First-principles data

TiNi4Al5 (space group P4/mmm, tetragonal), -2% isotropic strain within the (001) plane
functional: MEAM (force field)
remark: doubtful: it relaxed to a cell whose proportions differ from the given one's by over 8%
energy relative to the unstrained cell: 3.295 meV/atom
mean in-plane stress, positive in tension: -1.698 GPa

Heusler FeCo2In (space group Fm-3m, cubic)
functional: WC
remark: doubtful: it includes the strain energy of another functional's geometry
formation energy: 0.08 eV/atom

C17H22B10 (space group P-1), at 4 GPa
functional: rVV10
volume: 7.7 Å³/atom
lab value: C17H22B10 (P-1) at ambient pressure: volume = 9.63 Å³/atom (293 K, diffraction)

Ga2Se2Te (space group I4_1md, tetragonal), biaxially strained by +1.5% in the (001) plane, cell otherwise fixed
functional: LDA
hole mass (harmonic mean over directions): 0.370 m_e
energy relative to the unstrained cell: 2.792 meV/atom
mean in-plane stress, positive in tension: 1.036 GPa

Mo2Co3Ag2 (space group R3m, rhombohedral)
functional: MACE-MPA-0 (machine-learned potential)
remark: without LO-TO splitting
highest zone-center phonon frequency: 196 cm-1

HfSiO4 (hafnium orthosilicate) (space group F-43m, cubic), uniaxial strain ε = +1.2% along [110]
functional: evGW0@r2SCAN
calculated band gap: 7.42 eV
lab value: unstrained HfSiO4 (amorphous): band gap = 6.0 eV

La2CuAu3Sn4 (space group P-4m2, tetragonal), -1.6% isotropic strain within the (110) plane
functional: r2SCAN
lattice constant a: 4.598 Å
lattice constant c: 11.12 Å
density: 9.941 g/cm³
mean distance to the nearest neighbour: 2.828 Å
shortest distance from Sn to its first shell of neighbours: 2.631 Å
longest distance from Sn to its first shell of neighbours: 2.779 Å

WCo2Ni (space group P4/mmm, tetragonal)
functional: PBEsol+DMFT
largest lasting moment of a d shell in the paramagnet: 0.080 μB
largest instantaneous moment of a d shell: 1.447 μB
mass enhancement of the quasiparticles: 1.248

ordered Al0.2Ga0.8P0.2As0.8 (space group R3m, rhombohedral)
functional: r2SCAN
calculated smallest direct gap: 1.306 eV

RbMgBiCl6 (space group P312)
functional: MACE-MPA-0 (machine-learned potential)
lowest optical phonon at the zone centre (negative if imaginary): 34.23 cm⁻¹

TbCuC2 (space group Amm2, orthorhombic)
functional: MS-B86bl
net magnetic moment: 1.47 μB/atom

Cu2Sn2Te3 (space group P2_1/c, monoclinic)
functional: rev-vdW-DF2
density of states within about 0.4 eV of the Fermi level: 0.267 states/eV per atom

Mg3CdBeSeTe4 (space group Cm, monoclinic)
functional: MACE-MPA-0 (machine-learned potential)
remark: without LO-TO splitting
highest zone-center phonon frequency: 462 cm-1

CaMn2O5 (space group Pmmn)
functional: PBEsol
calculated band gap: 0.35 eV

Li2BaGeO4 (space group I-42m, tetragonal)
functional: HSE06
calculated band gap: 5.72 eV

Ru8Si (space group I4/mmm)
functional: r2SCAN
density of states within about 0.2 eV of the Fermi level: 0.884 states/eV per atom

C5H4N2O3Se2 (space group P-1, triclinic)
functional: LDA
hole mass (harmonic mean over directions): 2.211 m_e

ordered Mg0.75Zn0.125Cd0.125Ni (space group Cmmm, orthorhombic)
functional: PBEsol
formation energy: -0.13 eV/atom

MoP2 (space group Cmc21), at 6 GPa
functional: LDA
density of states within about 0.2 eV of the Fermi level: 0.157 states/eV per atom

ScTaN2O (space group Fmmm)
functional: PBEsol
mean electron effective mass: 0.88 m_e

SnH8 (space group I-4m2), at 1 GPa
functional: vdW-DF
volume: 13.1 Å³/atom

TaTi2O6 (space group P312)
functional: PBEsol
volume: 10.7 Å³/atom

Mo2W2S5Te3 (space group P3m1)
functional: rSCAN
remark: doubtful: the gap is so narrow that the bands may be crossed or inverted
calculated band gap: 0.05 eV

FeGe2C6P6 (space group P-31m, trigonal)
functional: r2SCAN+rVV10
volume: 19.0 Å³/atom

Li3CuCl4 (space group R3m, rhombohedral)
functional: r2SCAN
formation energy: -1.69 eV/atom

Ti2SnPtS8 (space group P2/m)
functional: rev-vdW-DF2
density of states within about 0.4 eV of the Fermi level: 0.248 states/eV per atom

ordered Y3Ru2Zn0.5Cd0.5 (space group P4/mmm, tetragonal), uniaxial strain ε = -0.75% along [001]
functional: optPBE-vdW
density of states within about 0.4 eV of the Fermi level: 0.641 states/eV per atom

CaMgHg2Al2 (space group P-3m1, trigonal)
functional: HSEsol
density of states within about 0.2 eV of the Fermi level: 0.263 states/eV per atom

FeAgO4 (space group I-4, tetragonal), biaxially strained by +1.6% in the (100) plane, cell otherwise fixed
functional: LDA
net magnetic moment: 0.15 μB/atom

Ta2NiSi3 (space group Fmmm, orthorhombic)
functional: vdW-DF2
volume: 15.3 Å³/atom

ordered SrNiSn0.5Si1.5 (space group Cm, monoclinic), +1.5% [100] uniaxial strain, lateral dimensions fixed
functional: PBEsol
calculated band gap: 0.00 eV

tetragonal dimolybdenum boride (space group I4/mcm, tetragonal)
functional: r2SCAN
density: 9.210 g/cm³
mean distance to the nearest neighbour: 2.378 Å
lattice constant a: 5.545 Å
lattice constant c: 4.755 Å
mean distance from the Mo site to its 15 nearest neighbours: 2.755 Å
lab value: density = 9.31 g/cm³ (tetragonal, theoretical density), a = 5.543, c = 4.735 Å (CuAl2 type)